Q: What does LDA give for InH<sub>2</sub>F (No. 123)?
A: The density of states within about 0.4 eV of the Fermi energy is 0.070 states/eV per atom.

Q: What does PBEsol give for TiCrSb2 (P-3m1)?
A: The compression modulus is 99 GPa.

Task: estimate the PBE result for a W substitutional on Zr (W<sub>Zr</sub>) in HfZrCN (No. 160) (14.3% W).
Answer: lattice constant a 3.252 Å, cell parameter along the c axis 15.98 Å, average bond length at the dopant site (6 nearest neighbors) 2.286 Å and change in cell volume per atom -1.418 %

Task: estimate the HSE06@PBE result for a 2D sheet of 2H-tungsten(IV) sulfide (No. 194) (4 layers).
Answer: theoretical energy band gap 1.6 eV
Measurements on WS2 (monolayer, P63/mmc) find an optical gap of 1.96 eV (monolayer, 300 K, photoluminescence).

Task: estimate the PBE result for GaInAs<sub>2</sub> (100) (No. 31) (4.2 Å film).
Answer: valence band maximum below the vacuum level 5.1 eV

Q: What does r²SCAN give for VLu<sub>2</sub>AsO<sub>8</sub> (No. 119)?
A: The compression modulus is 151 GPa.

Q: What does PBEsol give for the (001) surface of Fe2Si (I4/mmm) (4.4 Å film)?
A: The WF is 4.6 eV.

Q: What does PBEsol give for HgCd<sub>2</sub>Te<sub>3</sub> (No. 6)?
A: The enthalpy of formation is -0.3 eV/atom.

Task: estimate the PBE+D3 result for a neutral O vacancy in akimotoite (MgSiO3) (R-3) (40-atom cell, from the pure elements) (remark: doubtful: it includes the strain energy of another functional's geometry).
Answer: E<sub>form</sub> 6.4 eV

Task: estimate the PBEsol result for a Fe substitutional on Co (Fe<sub>Co</sub>) in cobalt monotelluride (No. 194) (6.25% Fe) (remark: doubtful: the average over energy may be far from the value at the Fermi level itself, and can even change the other way).
Answer: density of states within about 0.4 eV of the Fermi energy 0.860 states/eV per atom

Task: estimate the MACE-MPA-0 (machine-learned potential) result for RuWTa<sub>2</sub> (No. 123).
Answer: cell volume per atom 17 Å^3/atom

Q: What does r²SCAN give for a neutral Li interstitial (Li<sub>i</sub>) in zirconium(IV) telluride (No. 164) (27-atom cell, Te-rich) (remark: doubtful: it includes the strain energy of another functional's geometry)?
A: The E<sub>form</sub> is -1.3 eV.

Q: What does PBEsol give for strontium zirconium trioxide (No. 127)?
A: The G<sub>H</sub> is 94.81 GPa, the modulus of elasticity (Hill average) is 236.3 GPa, the elastic stiffness constant C<sub>11</sub> is 242.8 GPa, the elastic stiffness constant C<sub>12</sub> is 91.54 GPa, the elastic stiffness constant C<sub>13</sub> is 96.87 GPa and the elastic stiffness constant C<sub>33</sub> is 362.4 GPa.
When SrZrO3 (perovskite, Pnma) is measured, the Young's modulus is 170 GPa.

Task: estimate the PW91 result for a (001)-oriented slab of cobalt metal (about 12 Å thick, with Cu for the outermost Co).
Answer: WF 4.6 eV

Q: What does WC give for a (10-10)-oriented slab of cadmium(II) selenide (about 11 Å thick, with Te for the outermost Se)?
A: The valence band maximum below the vacuum level is 5.0 eV.

Task: estimate the optB88-vdW result for Ta substituting for Lu in LuOs2 (P63/mmc) (25% Ta).
Answer: density of states within about 0.4 eV of the Fermi energy 0.905 states/eV per atom

Task: estimate the PBE+D3 result for ilmenite zinc tin trioxide (0001) (18.7 Å film).
Answer: valence band maximum below the vacuum level 6.7 eV

Task: estimate the PBEsol result for Zr5CN4 (R-3m).
Answer: lattice constant a 3.237 Å and cell parameter along the c axis 39.62 Å

Q: What does PET-OMat-S (machine-learned potential) give for CuZnNi<sub>2</sub> (110) (No. 225) (4.0 Å film)?
A: The surface energy is 1.6 J/m2.

Q: What does PBE+D3(BJ) give for a P substitutional on Se (P<sub>Se</sub>) (site 1 of 3) in PdTeSe (No. 156) (1 in 12)?
A: The density of states within about 0.4 eV of the Fermi energy is 0.461 states/eV per atom.

Q: What does PBE give for Hf2SnSiO8 (P-1)?
A: The conduction-band effective mass is 0.52 m₀.

Q: What does PBE give for CuPt-ordered AlInP<sub>2</sub> (11-20) (6.0 Å film)?
A: The electron affinity χ is 4.8 eV.

Task: estimate the PBEsol result for hafnium zirconate (001) (No. 4) (15.7 Å film).
Answer: surface energy 2.6 J/m2

Q: What does LDA give for Cu2Sb-type manganese aluminum germanide (100) (No. 129) (7.7 Å film)?
A: The WF is 4.6 eV.

Q: What does optB88-vdW give for the neutral Te vacancy (V<sub>Te</sub>) (next to 2 Pt and 1 Sn) in PtSnTe<sub>4</sub> (No. 10) (24-atom cell, from the pure elements)?
A: The E<sub>form</sub> is 1.3 eV.

Q: What does Stillinger-Weber (force field) give for Cd<sub>8</sub>Te<sub>6</sub>SeS (No. 216)?
A: The polycrystalline transverse sound velocity is 1.979 km/s and the θ<sub>D</sub> from elastic constants is 207.1 K.

Task: estimate the r²SCAN result for MoWTaP<sub>3</sub> (No. 8).
Answer: density of states within about 0.4 eV of the Fermi energy 0.427 states/eV per atom

Q: What does PBE give for columbium carbide (110) (No. 216) (6.8 Å film)?
A: The surface energy is 1.9 J/m2.
Experiment gives NbC (Fm-3m) a mean surface energy of 2.35 J/m².

Q: What does LDA give for the neutral Se vacancy (V<sub>Se</sub>) (site 1 of 3) in Ga<sub>4</sub>Se<sub>3</sub>S (No. 156) (32-atom cell, from the pure elements) (remark: doubtful: it includes the strain energy of another functional's geometry)?
A: The E<sub>form</sub> is 2.9 eV.

Task: estimate the AM05 result for the (10-10) surface of L11 NiCu (R-3m) (5.7 Å film) (remark: doubtful: it includes the strain energy of another functional's geometry).
Answer: surface energy 2.7 J/m2

Task: estimate the r²SCAN result for GeSn<sub>2</sub>N<sub>4</sub> (010) (No. 11) (8.3 Å film).
Answer: surface energy 1.8 J/m2

Task: estimate the PBEsol result for AlGa<sub>2</sub>In<sub>3</sub>P<sub>6</sub> (100) (No. 5) (18.0 Å film).
Answer: valence band maximum below the vacuum level 5.3 eV